Calculated properties

Task: estimate the GLLB-SC result for AuKS<sub>5</sub> in Ibam, orthorhombic (+2.4% shear strain between [010] and [001]).
Answer: calculated lowest direct band-gap energy E<sub>dir</sub> 3.222 eV

Task: estimate the hybrid DFT (HSE06) result for a freestanding sheet of H<sub>2</sub>O<sub>2</sub>Zn.
Answer: calculated lowest direct band-gap energy E<sub>dir</sub> 3.891 eV

Task: estimate the HSE06@PBE result for C<sub>2</sub>Cs<sub>2</sub>Pd in P-3m1, trigonal.
Answer: calculated lowest direct band-gap energy E<sub>dir</sub> 2.753 eV

Task: estimate the HSE06+D3(BJ) result for CdO<sub>6</sub>Sn<sub>5</sub> in Cm, monoclinic (+0.75% uniaxial strain along [100]).
Answer: calculated lowest direct band-gap energy E<sub>dir</sub> 1.900 eV

Q: What does PW91 give for ordered Mg<sub>0.5</sub>Cd<sub>0.25</sub>Zn<sub>0.25</sub>O in P4/mmm, tetragonal (-0.5% biaxial strain in the (100) plane)?
A: The calculated lowest direct band-gap energy E<sub>dir</sub> is 2.047 eV.

Q: What does PBE0@PBE give for demicheleite-(Cl) (BiSCl) in Pnma?
A: The calculated lowest direct band-gap energy E<sub>dir</sub> is 3.281 eV.
In experiments on it, the band gap is 1.89 eV (SbSI type).

Task: estimate the DFT-PBEsol result for In2Ga2AlP5 in Cm.
Answer: calculated lowest direct band-gap energy E<sub>dir</sub> 1.356 eV

Task: estimate the GW (G₀W₀@PBE) result for wurtzite gallium arsenide.
Answer: calculated lowest direct band-gap energy E<sub>dir</sub> 1.277 eV
Experiment gives GaAs (zincblende, F-43m) a band gap of 1.4 eV.

Task: estimate the HSE06@PBE result for Zr3S5Se in P3m1.
Answer: calculated lowest direct band-gap energy E<sub>dir</sub> 2.083 eV

Task: estimate the DFT-PBE result for W3MoO12 in P4 (+2% uniaxial strain along [001]).
Answer: calculated lowest direct band-gap energy E<sub>dir</sub> 0.770 eV

Q: What does PBE0@PBE give for AlMgNaSe<sub>3</sub> in C2/c, monoclinic?
A: The calculated lowest direct band-gap energy E<sub>dir</sub> is 2.844 eV.

Q: What does DFT (r2SCAN) give for Al<sub>2</sub>LaO<sub>6</sub>Y in P4/mmm, tetragonal (+2.25% shear strain between [110] and [001])?
A: The calculated lowest direct band-gap energy E<sub>dir</sub> is 3.817 eV.

Q: What does HSE06@PBE give for ordered Sn<sub>0.5</sub>Ge<sub>0.5</sub>Se in Cmc2<sub>1</sub>, orthorhombic (+2.4% biaxial strain in the (100) plane, other dimensions held)?
A: The calculated lowest direct band-gap energy E<sub>dir</sub> is 0.561 eV.

Task: estimate the HSE06@PBE result for ordered Hf<sub>0.5</sub>Zr<sub>0.5</sub>O<sub>2</sub> in P-4m2, tetragonal (+2.4% uniaxial strain along [001], other dimensions held).
Answer: calculated lowest direct band-gap energy E<sub>dir</sub> 6.436 eV

Task: estimate the GW (G₀W₀@PBE) result for lanthanum scandate in P3m1, trigonal.
Answer: calculated lowest direct band-gap energy E<sub>dir</sub> 5.330 eV
In experiments on LaScO3 (Pnma), the band gap is 6.0 eV (onset of optical conductivity).

Q: What does GW (G₀W₀@PBE) give for ordered Ga<sub>0.5</sub>Al<sub>0.5</sub>Sb<sub>0.25</sub>As<sub>0.75</sub> in Fmm2, orthorhombic?
A: The calculated lowest direct band-gap energy E<sub>dir</sub> is 1.358 eV.

Q: What does HSE06@PBE give for indium niobate in I-4m2, tetragonal (at 15 GPa)?
A: The calculated lowest direct band-gap energy E<sub>dir</sub> is 4.520 eV.

Q: What does DFT-PBEsol give for Al<sub>4</sub>CdO<sub>7</sub> in C2/c, monoclinic (-1.2% uniaxial strain along [100])?
A: The calculated lowest direct band-gap energy E<sub>dir</sub> is 3.182 eV.

Task: estimate the DFT-PBEsol result for indium antimonide (on the lattice of GaSb).
Answer: calculated lowest direct band-gap energy E<sub>dir</sub> 0.776 eV
Measurements on unstrained InSb (sphalerite, F-43m) find a band gap of 0.17 eV (300 K, direct).

Q: What does HSE06@PBE give for Al<sub>6</sub>As<sub>3</sub>PSb<sub>2</sub> in Pmm2, orthorhombic (+2.4% uniaxial strain along [010])?
A: The calculated lowest direct band-gap energy E<sub>dir</sub> is 1.300 eV.

Task: estimate the DFT (r2SCAN) result for IPbScSe<sub>2</sub> in I-4m2, tetragonal.
Answer: calculated lowest direct band-gap energy E<sub>dir</sub> 1.470 eV

Task: estimate the SCAN result for cubic perovskite cesium calcium fluoride in Pm-3m, cubic.
Answer: calculated lowest direct band-gap energy E<sub>dir</sub> 8.004 eV

Task: estimate the DFT (r2SCAN) result for SnO2 in P3221.
Answer: calculated lowest direct band-gap energy E<sub>dir</sub> 2.337 eV
Experimentally, SnO2 (rutile, P42/mnm) has a band gap of 3.7 eV (0 K).

Task: estimate the DFT-PBE result for FeI<sub>6</sub>Sr<sub>2</sub> in Fm-3m, cubic (at 6 GPa).
Answer: calculated lowest direct band-gap energy E<sub>dir</sub> 0.569 eV

Q: What does hybrid DFT (HSE06) give for ordered K<sub>0.5</sub>Li<sub>0.5</sub>S in P3m1, trigonal?
A: The calculated lowest direct band-gap energy E<sub>dir</sub> is 2.497 eV.

Task: estimate the DFT (r2SCAN) result for GeO<sub>4</sub>Ti in F-43m, cubic (-1.5% biaxial strain in the (001) plane).
Answer: calculated lowest direct band-gap energy E<sub>dir</sub> 4.894 eV

Q: What does rev-vdW-DF2 give for Ge<sub>2</sub>O<sub>3</sub>Zn in C2/m, monoclinic?
A: The calculated lowest direct band-gap energy E<sub>dir</sub> is 2.182 eV.

Q: What does WC give for a freestanding sheet of indium monosulfide (+4.5% uniaxial strain along a shortest lattice vector)?
A: The calculated lowest direct band-gap energy E<sub>dir</sub> is 1.704 eV.

Q: What does PBE0@PBE give for PbCl2 in Cmce?
A: The calculated lowest direct band-gap energy E<sub>dir</sub> is 4.844 eV.
Measurements on PbCl2 (orthorhombic, Pnma) find a band gap of 4.88 eV (298 K).

Task: estimate the DFT (LDA) result for Ca<sub>3</sub>Nb<sub>4</sub>Pb<sub>3</sub>S<sub>16</sub> in C2/m, monoclinic.
Answer: calculated lowest direct band-gap energy E<sub>dir</sub> 1.417 eV

Q: What does GFN1-xTB (tight binding) give for B1 silicon carbide?
A: The calculated lowest direct band-gap energy E<sub>dir</sub> is 6.025 eV.
In experiments on SiC (3C, F-43m), the smallest direct gap is 5.8 eV (X5v-X1c critical point transition, assigned with band calculation, reflectivity).

Task: estimate the PW91 result for potassium chloride (at 8 GPa).
Answer: calculated lowest direct band-gap energy E<sub>dir</sub> 6.083 eV
As measured, KCl (Fm-3m) at ambient pressure has a band gap of 8.5 eV.